First-principles data

Crystal; Space group; Case; Method; Remark; Result; experiment
tetragonal CsLu2CAs; P4mm, No. 99; -; GGA-PBEsol; -; "density 5.977 g/cm³; mean distance to the nearest neighbour 2.649 Å; lattice constant a 4.605 Å; lattice constant c 7.466 Å; mean distance from the Lu site to its 2 nearest neighbours 2.371 Å"; -
monoclinic InGa3P4; Cm, No. 8; -; GFN1-xTB (tight binding); -; volume 23 Å³/atom; -
monoclinic metallic silver; C2/m, No. 12; -2.4% isotropic strain within the (001) plane; GGA-PBE; -; "lattice constant a 4.014 Å; lattice constant b 4.069 Å; lattice constant c 2.921 Å; density 10.24 g/cm³; mean distance to the nearest neighbour 2.858 Å; shortest distance from Ag to its first shell of neighbours 2.858 Å"; unstrained Ag (Fm-3m): density = 10.53 g/cm³ (polycrystal, rod)
trigonal InGaN2; P3m1, No. 156; -; r²SCAN; -; mean electron effective mass 0.08 m_e; -
TiF; P63/mmc; at 10 GPa; MACE-MPA-0 (machine-learned potential); -; enthalpy relative to the P42/mmc structure 92.89 meV/atom; -
tetragonal barium manganese arsenide; I4/mmm, No. 139; -; revTPSS; -; largest spin moment on one atom 3.441 μB; ordered moment = 3.88 μB (tetragonal ThCr2Si2-type, for Mn, 10 K, neutron powder diffraction)
B2 PdAl; Pm-3m, No. 221; +1% isotropic strain within the (110) plane; MEAM (force field); without LO-TO splitting; highest zone-center phonon frequency 263 cm-1; -
orthorhombic SnGe; Imm2, No. 44; -1% isotropic strain within the (010) plane; GGA-PBE; -; "energy relative to the unstrained cell 1.495 meV/atom; mean in-plane stress, positive in tension -0.822 GPa"; -
GdIr4As6; C2/c; -; PBE+U; -; largest spin moment on one atom 6.890 μB; -
rhombohedral Y2ScInN4; R3m, No. 160; -; MACE-MPA-0 (machine-learned potential); -; formation energy -1.2 eV/atom; -
rhombohedral Cd2Zn3S4Se; R3m, No. 160; -2.4% isotropic strain within the (0001) plane; GGA-PBE; -; mean electron effective mass 0.12 m_e; -
tetragonal CsCr2P2; I4/mmm, No. 139; -; GGA-PBEsol; -; bulk modulus 40 GPa; -
SnGeSeTe; -; ultrathin sheet, uniaxial ε = -1.6% along the shortest lattice translation; rSCAN; doubtful; electron affinity 3.4 eV; -
indium tribromide; -; ultrathin sheet; r²SCAN; doubtful; hole mass (harmonic mean over directions) 1.020 m_e; -
Ga4PbSi; R3m; -1% uniaxial strain along [0001]; GGA-PBEsol; -; calculated band gap 0.0 eV; -
cubic SrCaNb2O6; Fm-3m, No. 225; -; GGA-PBEsol; -; "density 5.315 g/cm³; mean distance to the nearest neighbour 2.165 Å; lattice constant a 7.999 Å; mean distance from the Nb site to its 6 nearest neighbours 2.000 Å"; -